First-principles data

## NiAuIn intermetallic in F-43m
PET-OMat-S (machine-learned potential) results
remark: without LO-TO splitting
highest phonon wavenumber at q = 0 (without LO–TO splitting): 189 cm^-1

## RbCaSbBr6 in P312
HISS+SOC results
remark: without LO-TO splitting
highest phonon wavenumber at q = 0 (without LO–TO splitting): 213 cm^-1

## IrO2 in P42/mnm
PET-OMAD-S (machine-learned potential) results
remark: without LO-TO splitting
highest phonon wavenumber at q = 0 (without LO–TO splitting): 772 cm^-1
expt.: highest zone-centre phonon 752 cm⁻¹ (rutile, Raman scattering)

## Fe2Ga intermetallic in I4/mcm
SevenNet-l3i5 (machine-learned potential) results
remark: without LO-TO splitting
highest phonon wavenumber at q = 0 (without LO–TO splitting): 374 cm^-1

## barium tin telluride (BaSn3Te4) in Cmmm
PBEsol results
remark: without LO-TO splitting
highest phonon wavenumber at q = 0 (without LO–TO splitting): 123 cm^-1

## hafnium nickel germanide (Hf6NiGe2) in P-62m, uniaxially strained by +0.5% along [0001]
PET-OMAD-S (machine-learned potential) results
remark: without LO-TO splitting
highest phonon wavenumber at q = 0 (without LO–TO splitting): 226 cm^-1

## L12 Pt3Ge in Pm-3m
PBEsol results
remark: without LO-TO splitting
highest phonon wavenumber at q = 0 (without LO–TO splitting): 182 cm^-1

## Ge3C in C2/m
GFN1-xTB (tight binding) results
remark: without LO-TO splitting
highest phonon wavenumber at q = 0 (without LO–TO splitting): 518 cm^-1

## NbWMo4 intermetallic in Cmmm
r2SCAN results
remark: without LO-TO splitting
highest phonon wavenumber at q = 0 (without LO–TO splitting): 276 cm^-1

## RbLiWO4 in I-4, -2.4% uniaxial strain along [001]
PBEsol results
remark: without LO-TO splitting
highest phonon wavenumber at q = 0 (without LO–TO splitting): 944 cm^-1

## ZrTaRu in I4mm
PBEsol results
remark: without LO-TO splitting
highest phonon wavenumber at q = 0 (without LO–TO splitting): 230 cm^-1

## cadmium mercury telluride (CdHg5Te6) in P3m1, +1.6% strain along the [0001] axis, no transverse cell relaxation
CHGNet 0.3.0 (machine-learned potential) results
remark: without LO-TO splitting
highest phonon wavenumber at q = 0 (without LO–TO splitting): 114 cm^-1

## Co2NbSi2 in I4/mmm, on the lattice of Co2HfSi2
HSE12s results
remark: without LO-TO splitting
highest phonon wavenumber at q = 0 (without LO–TO splitting): 537 cm^-1

## calcium tantalum oxide (Ca3Ta2O8) in C2/m
r2SCAN+D3(BJ)-ATM results
remark: without LO-TO splitting
highest phonon wavenumber at q = 0 (without LO–TO splitting): 908 cm^-1

## Ir3Zn in Cmmm
rVV10 results
remark: without LO-TO splitting
highest phonon wavenumber at q = 0 (without LO–TO splitting): 199 cm^-1

## magnesium bismuth oxide (MgBiO3) in R-3, under biaxial strain of +1% in the (10-10) plane
HISS results
remark: without LO-TO splitting
highest phonon wavenumber at q = 0 (without LO–TO splitting): 656 cm^-1

## zirconium vanadium nitride (ZrV2N3) in R32
MACE-MPA-0 (machine-learned potential) results
remark: without LO-TO splitting
highest phonon wavenumber at q = 0 (without LO–TO splitting): 578 cm^-1

## Ca2SbI in R-3m
PBEsol results
remark: without LO-TO splitting
highest phonon wavenumber at q = 0 (without LO–TO splitting): 205 cm^-1

## potassium tin hydride (KSnH) in P21/m
PBEsol+SOC results
remark: without LO-TO splitting
highest phonon wavenumber at q = 0 (without LO–TO splitting): 1460 cm^-1

## CdPbSeTe in P3m1, pressurized to 3 GPa
r2SCAN+D3(BJ) results
remark: without LO-TO splitting
highest phonon wavenumber at q = 0 (without LO–TO splitting): 184 cm^-1

## francium lithium thallium chloride (Fr2LiTl3Cl6) in Amm2
r2SCAN results
remark: without LO-TO splitting
highest phonon wavenumber at q = 0 (without LO–TO splitting): 408 cm^-1

## silver bismuth oxide (AgBi3O6) in P2/m
r2SCAN results
remark: without LO-TO splitting
highest phonon wavenumber at q = 0 (without LO–TO splitting): 576 cm^-1

## silver cadmium tin sulfide (Ag2CdSnS4) in Pm, +4.5% strain along the [100] axis, no transverse cell relaxation
r2SCAN results
remark: without LO-TO splitting
highest phonon wavenumber at q = 0 (without LO–TO splitting): 340 cm^-1

## Ta3Ir4Cu intermetallic in Pmmm
PET-MAD-S 1.6 (machine-learned potential) results
remark: without LO-TO splitting
highest phonon wavenumber at q = 0 (without LO–TO splitting): 179 cm^-1